DFT results

Calculations on a (110) slab of cubic calcium boride (CaB6) (No. 221) (11.7 Å thick film) with DFT (r2SCAN) yield a mean distance to the nearest neighbour of 1.854 Å, a distance between the film's outermost nuclei of 10.49 Å and a shortest distance between two atoms of 1.636 Å.
Calculations on rhombohedral GaAlO3 (No. 155) with DFT (r2SCAN) yield a volume of 9.1 Å³ per atom.
Calculations on CsCl-type MgRh (Pm-3m) with rVV10 (remark: doubtful: it includes the strain energy of another functional's geometry) yield an energy of formation of -0.48 eV per atom.
Calculations on a free-standing 2D crystal of monoclinic W2MoS6 (No. 8) (2L) with PBE+D3(BJ) yield a theoretical band gap of 1.29 eV.
Calculations on orthorhombic TiSnSe4(110) surface (No. 74) (7.8 Å thick film) with DFT (r2SCAN) (remark: doubtful: it includes the strain energy of another functional's geometry) yield a surface energy of 0.24 J/m².
With PBE0@PBE, we obtain for a free-standing 2D crystal of monoclinic Li3AuH4O4 (No. 8) (layer number N = 1) (remark: doubtful) an ionization potential of 4.73 eV.
Calculations on a neutral missing Se atom (site 2 of 2) in trigonal ordered MoS0.5SeTe0.5 (No. 156) (24 atoms per supercell) with HSEsol yield a theoretical widest gap near the Fermi level of 0.415 eV and a theoretical gap between filled and empty levels of 0.415 eV.
With DFT (r2SCAN), we obtain for a (110)-oriented film of aluminium arsenide (AlAs) (t ≈ 8 Å, outermost As atoms replaced with Sb) a theoretical band gap of 0.74 eV.
Calculations on a neutral N vacancy (next to 1 Si) in ZnSiN2 (P3m1) (under -0.75% of biaxial strain in the (0001) plane (on the ordered crystal's own axes), 36-atom cell) with DFT (LDA) yield a theoretical widest gap near the Fermi level of 0.577 eV and a theoretical gap between filled and empty levels of 0.000 eV.
With DFT (r2SCAN), we obtain for Sn at the Nb position (site 1 of 5) in monoclinic TaNb5N6 (No. 8) (sublattice concentration 1/15) a lattice constant a of 12.39 Å, a lattice constant b of 2.976 Å, a lattice constant c of 7.640 Å, a mean distance from the doped site to its 6 nearest neighbours of 2.370 Å and a change in volume per atom of 1.538 %.
Calculations on a sheet of WMoO6 (Amm2) (2 layers) with DFT (LDA) yield a theoretical band gap of 0.00 eV.
With r²SCAN+rVV10, we obtain for diamond-cubic germanium a volume of 22.8 Å³ per atom. Measurements on it find a volume of 22.64 Å³/atom (298 K, diffraction).